RhNaTl2F6 (Fm-3m, #225) / PBEsol / ρ_calc 7.113 g/cm³ / average nearest-neighbour interatomic distance 2.210 angstrom / a-axis lattice constant 8.461 angstrom / average distance from the Tl site to its 12 nearest neighbors 2.995 angstrom; vs experimental value: density 7 g/cm³ (elpasolite, powder), a = 8.526 Å
ordered Ga2.5Al0.5N2Sb (P3m1, #156) / r2SCAN / ρ_calc 5.604 g/cm³ / average nearest-neighbour interatomic distance 2.073 angstrom / a-axis lattice constant 3.154 angstrom / lattice parameter c 23.22 angstrom / average distance from the Sb site to its 4 nearest neighbors 3.048 angstrom
Na2InAlSe2S2 (C2) / r2SCAN / ρ_calc 3.251 g/cm³ / average nearest-neighbour interatomic distance 2.452 angstrom / a-axis lattice constant 9.124 angstrom / length of lattice vector b 9.829 angstrom / lattice parameter c 6.458 angstrom / cell angle beta (conventional cell) 133.7 deg
Mg2CdHgS3Se (Pm) / HSE06 / ρ_calc 4.456 g/cm³ / average nearest-neighbour interatomic distance 2.498 angstrom / a-axis lattice constant 6.740 angstrom / length of lattice vector b 4.149 angstrom / lattice parameter c 7.152 angstrom / cell angle beta (conventional cell) 90.12 deg